EAM (force field) gives Cu3Au-type Cu3Pd (+1% uniaxial strain along [001]) a mean atomic volume of 12.7 Å³ per atom. As measured, unstrained Cu3Pd (Pm-3m) has a volume of 12.56 Å³/atom (diffraction).